Calculated properties

WB4 (Immm)
functional: MACE-MPA-0 (machine-learned potential)
bulk modulus B_0: 263 GPa
experiment: WB4 (hexagonal hP10, P63/mmc): bulk modulus = 262.5 GPa (single crystal, 295 K, single-crystal X-ray diffraction under pressure to 54 GPa)

cubic Li2Sr (Fd-3m, cubic)
functional: PBEsol
bulk modulus B_0: 13 GPa

orthorhombic NbO7Y3 (Cmcm, orthorhombic)
functional: MACE-MPA-0+D3(BJ) (machine-learned potential)
bulk modulus B_0: 143 GPa

monoclinic N4NbTa2Zr (P2/m, monoclinic)
functional: MACE-MPA-0 (machine-learned potential)
bulk modulus B_0: 321 GPa

ZnSiN2 (R3m)
functional: PET-OMAD-S (machine-learned potential)
bulk modulus B_0: 181 GPa

OsTeSe (Pmn21)
functional: MACE-MPA-0 (machine-learned potential)
bulk modulus B_0: 150 GPa

L12 FePd3
functional: PBEsol
bulk modulus B_0: 199 GPa
experiment: bulk modulus = 183 GPa (atomically ordered cubic (Cu3Au type), high-pressure powder neutron diffraction)

PbSnSTe (P4/mmm)
functional: PET-OMat-S (machine-learned potential)
bulk modulus B_0: 46 GPa

trigonal HfN3TaZr (P3m1, trigonal)
functional: SevenNet-0 (machine-learned potential)
bulk modulus B_0: 303 GPa

In (Fm-3m)
functional: PBE
bulk modulus B_0: 37 GPa
experiment: In (fct, I4/mmm): bulk modulus = 41.1 GPa

gold (Au)
functional: LDA
bulk modulus B_0: 191 GPa
experiment: bulk modulus = 166 GPa (fcc)

rhombohedral Mo3Ti (R-3m, rhombohedral)
functional: PET-OMAD-S (machine-learned potential)
bulk modulus B_0: 217 GPa